FeGa2Al6 [P-62m] (spins up-up-down) was studied in LDA (VWN), where its net magnetic moment equals 0.01 μB per atom.
the Fe-Co-Pt compound FeCo<sub>9</sub>Pt<sub>2</sub> [P3m1, no. 156] was studied in TM, where its net magnetic moment equals 1.55 μB per atom.
Within DFT-HSE06, UAsSe [I4/mmm, no. 139] is found to have a net magnetic moment of 0.85 μB per atom. Experimentally, UAsSe (P4/nmm) has a saturation moment per atom of 0.43 μB (4.2 K, spontaneous moment from easy-axis magnetisation).
Within DFT-PBEsol, MnFeCo3PtNi2 [P2/m] (+1.2% biaxial strain in the (001) plane) is found to have a net magnetic moment of 1.49 μB per atom.
Within DFT (LDA), the Sc-Mn-Ni compound ScMnNi<sub>4</sub> [F-43m, no. 216] is found to have a net magnetic moment of 0.87 μB per atom.
MnFe4Al3 [P4/mmm] (+2% uniaxial strain along [001], other dimensions held) was studied in DFT-HSE06, where its net magnetic moment equals 1.87 μB per atom.
the Mn-Fe-Co compound MnFe<sub>6</sub>Co [P4/mmm, no. 123] (uniaxial strain ∥ [001]: +0.75%) was studied in DFT-PBEsol, where its net magnetic moment equals 2.00 μB per atom.
Within rev-vdW-DF2, CuAs<sub>2</sub>O<sub>6</sub> [P-1, no. 2] (uniaxial strain ∥ [010]: -0.8%) is found to have a net magnetic moment of 0.11 μB per atom.
the Fe-Al compound Fe<sub>2</sub>Al<sub>3</sub> [P-3m1, no. 164] (fixed Fe<sub>2</sub>Ga<sub>3</sub> cell) was studied in DFT (LDA), where its net magnetic moment equals 0.48 μB per atom.
Within r2SCAN+rVV10, the Co-Ni-Cu-Al compound CoNi<sub>2</sub>Cu<sub>3</sub>Al<sub>6</sub> [Pm, no. 6] is found to have a net magnetic moment of 0.06 μB per atom.
the hafnium titanium oxide Hf<sub>2</sub>TiO<sub>5</sub> [Cmc2<sub>1</sub>, no. 36] (under an applied pressure of 4 GPa) was studied in r2SCAN+D3(BJ), where its net magnetic moment equals 0.25 μB per atom.
Within DFT-PBEsol, Rb2CoF4 [I4/mmm] is found to have a net magnetic moment of 0.43 μB per atom.
HgMn<sub>3</sub>S<sub>2</sub>Se<sub>2</sub> [R3m, no. 160] was studied in DFT (LDA), where its net magnetic moment equals 1.86 μB per atom.
the Lu-Ir-Co compound Lu<sub>2</sub>IrCo [P4/mmm, no. 123] was studied in revTPSS (remark: doubtful: the cell may not be fully relaxed), where its net magnetic moment equals 0.11 μB per atom.
Nb<sub>3</sub>TiS<sub>4</sub>Se<sub>4</sub> [P3m1, no. 156] (under an applied pressure of 1.5 GPa) was studied in r2SCAN+D3(BJ) (remark: doubtful), where its net magnetic moment equals 0.21 μB per atom.
Within MGGAC, the yttrium uranium oxide YUO<sub>4</sub> [P4/mmm, no. 123] (+2.4% equibiaxial strain in (001)) is found to have a net magnetic moment of 0.17 μB per atom.
Within LDA+U, ZnCoBa<sub>2</sub>O<sub>2</sub>S<sub>2</sub> [P3m1, no. 156] is found to have a net magnetic moment of 0.38 μB per atom.
Within DFT-PBEsol, the Ir-Co-Pd-Ga compound IrCo<sub>2</sub>PdGa<sub>4</sub> [C2/m, no. 12] (C2/m atomic arrangement) is found to have a net magnetic moment of 0.13 μB per atom.
Within LAK, Ag2MnTeO6 [R3] is found to have a net magnetic moment of 0.30 μB per atom.
Within MS0, the Ti-Mn-Pd-Cd compound TiMnPdCd [Pmmm, no. 47] (-1.5% equibiaxial strain in (010)) (remark: doubtful) is found to have a net magnetic moment of 0.38 μB per atom.
the molybdenum oxide MoO<sub>2</sub> [Pa-3, no. 205] (fixed RuO<sub>2</sub> cell) was studied in DFT-PBEsol, where its net magnetic moment equals 0.38 μB per atom.
Within DFT-PBEsol, the Ni-Mn-Fe compound Ni<sub>2</sub>MnFe [Pmm2, no. 25] is found to have a net magnetic moment of 1.26 μB per atom.
Fe3Si [Fm-3m] (spins alternating (110) planes) was studied in rev-vdW-DF2, where its net magnetic moment equals 0.00 μB per atom. Experiment gives Fe3Si (D0_3, Fm-3m) a saturation moment per atom of 1.27 μB (6.5 K, bulk, prepared at 800 C).
Within WC, B2 FeCo [Pm-3m, no. 221] is found to have a net magnetic moment of 2.22 μB per atom. In experiments on it, the saturation moment per atom is 2.5 μB (0 K).